Formula; Space group; Case; Functional; Remark; Result; lab value
NiAs2O6; P-31m; -1% biaxial strain in the (0001) plane; PW91; -; maximum local spin moment 1.644 μ_B; unstrained NiAs2O6 (P-31m): ordered moment 2.11 μB (for Ni, neutron powder diffraction)
rock-salt NiO; -; using the MnO cell parameters; LAK; -; calculated VBM–CBM gap 1.58 eV; unstrained NiO (NaCl type, Fm-3m): band gap 4.0 eV
MoS3; -; nanosheet, strained +1% along both in-plane axes; PBEsol; -; valence band maximum below the vacuum level 6.11 eV; -
Al3As3GaP; Cm; +0.8% [010] uniaxial strain; SCAN; doubtful; electron effective mass m* 0.30 mₑ; -
O6Si2Zr; C222; -; PW91; doubtful; hole effective mass (harmonic mean over directions) 1.918 mₑ; -
C7Hf5Zr2; C2/m; under biaxial strain of -3% in the (100) plane; PBEsol; -; volume per atom 11.8 Å³ per atom; -
Cd2F6Fe2O; Fd-3m; -; PBE+U; -; enthalpy of formation -2.35 eV per atom; -
α-N4Si3; -; -; PET-OMat-S (machine-learned potential); -; volume per atom 10.7 Å³ per atom; volume 10.49 Å³/atom (diffraction)